Computed values

PBEsol gives Cs2Na3LiSbAs [Pm] (remark: without LO-TO splitting) a highest optical phonon frequency at Γ of 277 cm-1.
Measurements on unstrained NbAs (I41md) find a = 3.45, c = 11.671 Å (single crystal, 295 K, single-crystal X-ray diffraction). Measurements on unstrained NbAs (tetragonal, I41md) find a density of 7.93 g/cm³. r²SCAN gives NbAs [#109] (biaxial ε∥ = -2.4%, (100) plane) a unit-cell parameter c of 11.50 Å, a density of 8.125 g/cc, a mean nearest-neighbor separation of 2.601 Å, a d_min(As–first shell) of 2.588 Å, a longest As bond length in the first coordination shell of 2.616 Å and a relative change in the (100) interplanar spacing of 2.326 %.
r²SCAN gives Pb4CdS5 [I4/m] a heat of formation of -0.69 eV atom⁻¹.
PBEsol gives ZrNb3C4 [Cmmm] an intrinsic resistivity at 300 K of 21.9 μΩ cm.